According to PET-OMat-S (machine-learned potential), ordered In₀.₅Al₀.₅N (P3m1) (P3m1 order with 50% unlike pairs) has a volume per atom of 13.2 A^3/atom. At the PET-MAD-S 1.6 (machine-learned potential) level, LaSbSc2O6 (R32) shows a volume per atom of 13.1 A^3/atom. At the rigid-ion Morse (force field) level, ordered Sn₀.₅Si₀.₅O₂ (P2₁) (at 7.5 GPa) shows a volume per atom of 11.0 A^3/atom. At the MACE-MPA-0 (machine-learned potential) level, VZrC2 (P4/mmm) shows a volume per atom of 11.1 A^3/atom. According to GGA-PBEsol, MgTa2O6 (P42/mnm) (at 8 GPa) has a volume per atom of 11.0 A^3/atom. When MgTa2O6 (P42/mnm) at ambient pressure is measured, the volume is 11.38 Å³/atom (diffraction). At the GGA-PBE level, TaNb₆C₇ (R3̄m) (+1% uniaxial strain along [11-20]) shows a volume per atom of 11.3 A^3/atom. According to GGA-PBE, cubic BaTiO₃ (Pm3̄m) (+2% biaxial strain in the (001) plane) has a volume per atom of 13.3 A^3/atom. Measurements on unstrained BaTiO3 (Pm-3m) find a volume of 13.14 Å³/atom (298 K, diffraction). At the GGA-PBEsol level, RbCl (P6₃/mmc) shows a volume per atom of 43.3 A^3/atom. When RbCl (Fm-3m) is measured, the volume is 35.60 Å³/atom (diffraction). At the GGA-PBEsol level, MnFeCo₃Ni₃ (R3̄m) shows a volume per atom of 10.6 A^3/atom. According to rVV10, NiO (Fm-3m) (remark: not the ground state) has a volume per atom of 9.6 A^3/atom. Measurements on it find a volume of 9.12 Å³/atom (diffraction). According to DFT-LDA, Ca2BiH (P-6m2) (at 6 GPa) has a volume per atom of 28.3 A^3/atom. At the CHGNet 0.3.0 (machine-learned potential) level, Fe₃TeO₆ (R3̄) (remark: not the ground state; doubtful: it relaxed to a cell whose proportions differ from the given one's by over 8%) shows a volume per atom of 12.1 A^3/atom. According to SevenNet-0+D3(BJ) (machine-learned potential), LiAlF₄ (Cmmm) has a volume per atom of 10.0 A^3/atom. According to PET-OMAD-S (machine-learned potential), Pt3Pd4NiSi8 (Pm) (at 6 GPa) has a volume per atom of 13.9 A^3/atom. According to non-SCC DFTB (tight binding), beta-quartz SiO₂ has a volume per atom of 13.0 A^3/atom. In the lab, it shows a volume of 13.23 Å³/atom (diffraction). According to GGA-PBEsol, ordered Hf₀.₂₅Ti₀.₇₅Si (Pmmm) has a volume per atom of 14.9 A^3/atom. According to GGA-PBEsol, PbHgSSe (R3m) has a volume per atom of 24.2 A^3/atom. According to GGA-PBE, rock-salt InN has a volume per atom of 13.2 A^3/atom. Experiment gives InN (P63mc) a volume of 15.39 Å³/atom (diffraction). According to rigid-ion Morse (force field), ordered Sn₀.₂₅Si₀.₇₅O₂ (C2) has a volume per atom of 14.8 A^3/atom. At the GGA-PBE level, B2 MgAg (Pm-3m) shows a volume per atom of 18.5 A^3/atom. Experiment gives it a volume of 16.85 Å³/atom (diffraction). At the GGA-PBEsol level, PbSrSn₂O₆ (P6̄m2) shows a volume per atom of 15.0 A^3/atom. At the GGA-PBE level, ZrHf₂Nb (Pmm2) shows a volume per atom of 21.5 A^3/atom. At the DFT-LDA level, Hf₃Pt (P6₃/mmc) shows a volume per atom of 18.6 A^3/atom. At the r2SCAN+D4 level, Cd₂ZnS₃ (Imm2) (at 3 GPa) shows a volume per atom of 22.1 A^3/atom. At the PET-MAD-S 1.6 (machine-learned potential) level, ordered HfSn₀.₅Ge₀.₅O₄ (Cmmm) (-0.75% biaxial strain in the (010) plane) shows a volume per atom of 11.4 A^3/atom. At the GGA-PBE level, PbBi₂TiO₆ (R32) (at 6 GPa) shows a volume per atom of 15.7 A^3/atom. According to GGA-PBE, ferroelectric LiNbO₃ has a volume per atom of 10.9 A^3/atom. In experiments on it, the volume is 10.62 Å³/atom (293 K, diffraction). According to MEAM (force field), CoCu (Pm-3m) has a volume per atom of 11.7 A^3/atom. At the GGA-PBE level, monoclinic HfO₂ (P2₁/c) shows a volume per atom of 11.8 A^3/atom. In experiments on it, the volume is 11.53 Å³/atom (diffraction). According to r²SCAN, Hf₂ZrTaSi₄ (Pmm2) has a volume per atom of 17.3 A^3/atom. According to GGA-PBEsol, Sr3Ti2SnO9 (P4/mmm) has a volume per atom of 12.4 A^3/atom. According to DFT-LDA, GaAlBAs₃ (P3m1) has a volume per atom of 19.3 A^3/atom.